Computed values

Task: estimate the MACE-MPA-0+D3(BJ) (machine-learned potential) result for ordered Si₀.₅Ge₀.₅O₂ (No. 8).
Answer: enthalpy of formation -2.38 eV/atom

Task: estimate the optB88-vdW result for Co2Zn2Ge (P-3m1).
Answer: volume 13.7 A^3/atom

Task: estimate the r²SCAN result for ordered GeSe₀.₂₅Te₀.₇₅ (No. 65).
Answer: volume 25.5 A^3/atom

Task: estimate the HSE result for CuV₂Si (No. 123).
Answer: enthalpy of formation -0.32 eV/atom

Q: What does MVS give for ordered Mg₀.₂Hg₀.₄Zn₀.₄Te (No. 44)?
A: The mh* (harmonic average over directions) is 0.373 mₑ.

Task: estimate the PBEsol+DMFT result for Pd₂GeO₆ (No. 12).
Answer: long-time d-shell moment in the paramagnet (maximum over sites) 0.008 μ_B and largest instantaneous d-electron local moment 1.108 μ_B

Task: estimate the GW (G₀W₀@HSE06) result for GaAgGeSe₄ (No. 82).
Answer: calculated min. direct gap 2.585 eV
Measurements on Ag0.5Ga0.5Ge0.5Se2 (alloy, I-42d) find a band gap of 2.01 eV (UV-Vis diffuse reflectance).

Task: estimate the HSE result for ordered In₀.₂Ga₀.₈N (No. 119).
Answer: calculated band gap Eg 2.17 eV
Experiment gives In0.2Ga0.8N (alloy, P63mc) a band gap of 2.66 eV (film, 45 nm, band-edge photoluminescence peak).

Q: What does PET-MAD-S 1.6 (machine-learned potential) give for MgKPCl₆ (No. 149)?
A: The lowest optical phonon frequency at Γ (imaginary shown as negative) is 32.41 cm-1.

Task: estimate the GGA-PBEsol result for LiAg3HfSe4 (P-43m).
Answer: bulk modulus K 35 GPa

Task: estimate the GGA-PBEsol result for ordered Sn₀.₄Si₀.₆ (No. 44).
Answer: average DOS within approximately ±0.4 eV of the Fermi level 0.112 states/eV per atom

Q: What does CAM-B3LYP give for AlIn₂YN₄ (No. 82) (in the ScIn₂AlN₄ lattice)?
A: The calculated min. direct gap is 5.854 eV.

Task: estimate the PET-MAD-S 1.6 (machine-learned potential) result for ordered Mg₀.₇₅Zn₀.₂₅O (No. 47) (at 8 GPa).
Answer: volume 9.0 A^3/atom

Task: estimate the r²SCAN result for HgCu₂GeS₂Te₂ (No. 5) (+1% (010) biaxial strain).
Answer: maximum distance from Te to its first-shell neighbors 2.802 angstrom and strain perpendicular to the (010) plane -1.200 %

Task: estimate the HSE result for Fe3Al (Fm-3m) (+1% biaxial strain in the (001) plane) (remark: doubtful: the run may have ended in a false, metastable or unconverged electronic or spin state; without LO-TO splitting).
Answer: highest Γ-point phonon frequency 344 cm-1

Q: What does r²SCAN+rVV10 give for ordered Ge₂.₅Si₀.₅C (No. 160)?
A: The enthalpy of formation is 0.50 eV/atom.

Q: What does GGA-PBEsol give for NaCs₂AsBr₅Cl (No. 107)?
A: The average electron effective mass is 0.41 mₑ.

Q: What does SevenNet-l3i5 (machine-learned potential) give for Cd3Zn2SSe4 (R3m)?
A: The arithmetic mean of the Voigt and Reuss shear moduli is 16.74 GPa, the Hill Young's modulus EH is 45.18 GPa, the stiffness matrix element C11 is 74.89 GPa, the stiffness matrix element C12 is 37.32 GPa, the stiffness matrix element C13 is 34.61 GPa and the stiffness matrix element C33 is 88.05 GPa.

Task: estimate the LDA result for Cu₄Pd (No. 87).
Answer: average DOS within approximately ±0.2 eV of the Fermi level 0.304 states/eV per atom

Task: estimate the MS2 result for ordered MgInI₁.₅Br₀.₅Cl (No. 69).
Answer: mh* (harmonic average over directions) 0.489 mₑ

Task: estimate the LDA result for ordered Mg₀.₂₅Zn₀.₇₅S (No. 38) (remark: doubtful: it includes the strain energy of another functional's geometry).
Answer: enthalpy of formation -1.02 eV/atom

Task: estimate the r²SCAN result for Cs2SnBrCl3I2 (Fmm2) (+2% biaxial strain in the (100) plane).
Answer: lowest optical phonon frequency at Γ (imaginary shown as negative) 11.20 cm-1, average ε∞ 3.242 and long-wavelength refractive index n∞ averaged over polarisation directions 1.801

Q: What does GGA-PBEsol give for Sr2Ga3Ge (Pmm2)?
A: The bulk modulus K is 50 GPa.

Task: estimate the HSE result for Sn₃InRh₂ (No. 42).
Answer: enthalpy of formation -0.52 eV/atom